According to PBEsol+D3(BJ), orthorhombic ordered Al0.5Ga0.5Sb0.5As0.5 [Pmm2] has a mean atomic volume of 25.1 Å³/atom. At the r2SCAN level, tetragonal silver indium telluride [I-42d] shows a mean atomic volume of 34.1 Å³/atom. When it is measured, the volume is 33.02 Å³/atom (diffraction). According to PET-MAD-S 1.6 (machine-learned potential), monoclinic In5GaAs2PSb3 [Pm] has a mean atomic volume of 30.1 Å³/atom. At the PBEsol level, monoclinic ordered Mg0.5Zn0.5SiN2 [Pc] shows a mean atomic volume of 10.4 Å³/atom. According to PBE, Al2PSb [R3m] has a mean atomic volume of 25.3 Å³/atom. According to PET-OMat-S+D3(BJ) (machine-learned potential), Bi2Sb4Te9 [C2/m] has a mean atomic volume of 32.7 Å³/atom. According to LDA, triclinic ordered Si1.5Ge0.5N2O [P1] has a mean atomic volume of 12.1 Å³/atom. According to PBEsol, tetragonal Ba2WTeO8 [I-4] has a mean atomic volume of 16.5 Å³/atom. At the PET-MAD-S 1.6 (machine-learned potential) level, orthorhombic LiGe2N3 [Cmc2_1] shows a mean atomic volume of 11.0 Å³/atom. According to PBE, tetragonal TiNbRu2 [P4/mmm] has a mean atomic volume of 15.3 Å³/atom. According to PBE, monoclinic ordered LaAl0.5Ga0.5O3 [C2/m] has a mean atomic volume of 11.7 Å³/atom. At the GFN1-xTB (tight binding) level, trigonal B2NP [P3m1] shows a mean atomic volume of 9.0 Å³/atom.